First-principles data

Ag3Ca2CuNi6 (space group Imm2, no. 44) / PET-OMat-S (machine-learned potential) / formation enthalpy: -0.04 eV/atom
Hf3Zr3Ga2O2 (space group Cm) / HSE06 / formation enthalpy: -1.38 eV/atom
WGe2 (tungsten digermanide) (space group Pnma, no. 62) / TM (remark: doubtful: it includes the strain energy of another functional's geometry) / formation enthalpy: -0.12 eV/atom
Ba2Cl2PTl (space group P-6m2, no. 187) / PET-OMAD-S (machine-learned potential) / formation enthalpy: -1.35 eV/atom
CdO2Zn (space group Cmc21, no. 36) / BEEF-vdW (remark: doubtful: it includes the strain energy of another functional's geometry) / formation enthalpy: -1.21 eV/atom
IrNb6W (space group Amm2, no. 38) / PBEsol / formation enthalpy: -0.21 eV/atom
TiMoCoAl (space group F-43m) / MACE-MPA-0 (machine-learned potential) / formation enthalpy: -0.07 eV/atom
LuO2Sc (space group R-3m, no. 166) / PBEsol / formation enthalpy: -2.96 eV/atom
MgZr2As2 (space group P4/mbm) / HSE06 (remark: doubtful: it includes the strain energy of another functional's geometry) / formation enthalpy: -1.00 eV/atom
chalcopyrite copper indium sulfide / r2SCAN+D3(BJ) / formation enthalpy: -0.69 eV/atom; vs measured: formation enthalpy = -222 kJ/mol (give or take 0.034, from 902 to 1,110 K, by Knudsen-cell mass spectrometry)
SSc3Se2 (space group Immm, no. 71) / PBEsol / formation enthalpy: -1.80 eV/atom
Cs2PbSn2Te4 (space group C2/m, no. 12) / r²SCAN / formation enthalpy: -0.72 eV/atom